First-principles data

* CoNiAl₂ (001) in P2₁, 13.7 Å thin film: WC density of states within about 0.2 eV of the Fermi energy 0.725 states/eV per atom
* ordered InSe₀.₅S₀.₅ in R3m: PBE+D3(BJ) calculated largest energy gap near the Fermi level 0.549 eV, calculated gap between the highest occupied and lowest unoccupied levels 0.549 eV
* ordered Ga₀.₆Al₀.₄As in R3m, Sb_As (site 1 of 5), 1-in-20 replacement: DFT-PBEsol substitution energy 0.68 eV
* zinc-blende GaSb in F4̄3m: DFT (LDA) VRH shear modulus G 32.37 GPa, Hill-averaged Young's modulus 81.09 GPa, stiffness matrix element C11 85.40 GPa, stiffness matrix element C12 39.23 GPa, stiffness matrix element C44 40.60 GPa, polycrystalline Poisson's ratio ν (Hill average) 0.253 [experimental value: shear modulus 34 GPa (polycrystal, 298 K), Young's modulus 85 GPa (polycrystal, 298 K), C11 88.5 GPa (ZnS type, single crystal, adiabatic), C12 40.4 GPa (single crystal, 298 K, adiabatic), C44 43.16 GPa (single crystal, 298 K), Poisson's ratio 0.248 (isotropic average of measured elastic constants)]